SevenNet-l3i5 (machine-learned potential) run on antimony(III) telluride in R-3c, uniaxial [1-100] strain of +2% finished: strain energy = 0.446 meV atom⁻¹, uniaxial normal stress (compression negative) = 0.179 GPa
PBEsol run on pyrochlore indium disilicate, +2% (001) biaxial strain, out-of-plane dimension fixed finished: mean biaxial stress (tension positive) = 10.66 GPa
r2SCAN run on Sr2CuAuO4 in C2/m finished: E_form = -1.79 eV/atom
SCAN+rVV10 run on Fe2P-type Pt2Ge in P-62m finished: density of states N(E) averaged over approximately E_F ± 0.2 eV = 0.206 states/eV per atom
LDA run on AuAsSe in P21/m finished: mean atomic volume = 19.9 Å³ per atom
vdW-DF-cx run on C7H4NiO2S7 in C2/c, under 2 GPa pressure finished: mean atomic volume = 13.0 Å³ per atom; vs experimental value: C7H4NiO2S7 (C2/c) at ambient pressure: volume 15.38 Å³/atom (diffraction)
vdW-DF-cx run on TiMn2Pt in P4/mmm, ↑↑↓↓ finished: largest on-site spin moment = 2.044 Bohr magnetons, ΔE vs. the calculation with initially parallel spins = 9.976 meV per Mn atom
PET-OMAD-S+D3(BJ) (machine-learned potential) run on C28H16S2 in P21/c, under 4.5 GPa pressure finished: frequency of the lowest Γ-point optical mode (negative values denote imaginary frequencies) = 32.13 1/cm
PBEsol run on ScPdSb2 in P4/nmm finished: mean atomic volume = 20.8 Å³ per atom
HSE06 run on orthorhombic SrCuO2, uniaxial [010] strain of +1% finished: magnetization M = 0.25 μ_B/atom
optB88-vdW run on MnZn12 in Im-3 finished: density of states N(E) averaged over approximately E_F ± 0.4 eV = 0.418 states/eV per atom, spin polarization ratio near the Fermi energy = -9.29 %, largest on-site spin moment = 2.579 Bohr magnetons
PBEsol run on Lu2TaNbN4O2 in Pm finished: E_form = -1.94 eV/atom
BLYP run on Fe5Si in P-62m, +1% (0001) biaxial strain, out-of-plane dimension fixed finished: density of states N(E) averaged over approximately E_F ± 0.2 eV = 1.181 states/eV per atom, spin polarization ratio near the Fermi energy = -53.71 %, largest on-site spin moment = 2.444 Bohr magnetons
evGW0@r2SCAN run on K2CdGeSe4 in I-4 finished: calculated lowest direct bandgap = 3.264 eV, median optical transition energy = 6.964 eV
r2SCAN run on BaSrGa4O8 in P1, at the lattice parameters of BaSrAl4O8 finished: effective mass of electrons = 0.37 m₀
PBEsol run on MgCo4Zn3 in P4/mmm (remark: doubtful: it relaxed to a cell whose proportions differ from the given one's by over 8%) finished: magnetization M = 0.55 μ_B/atom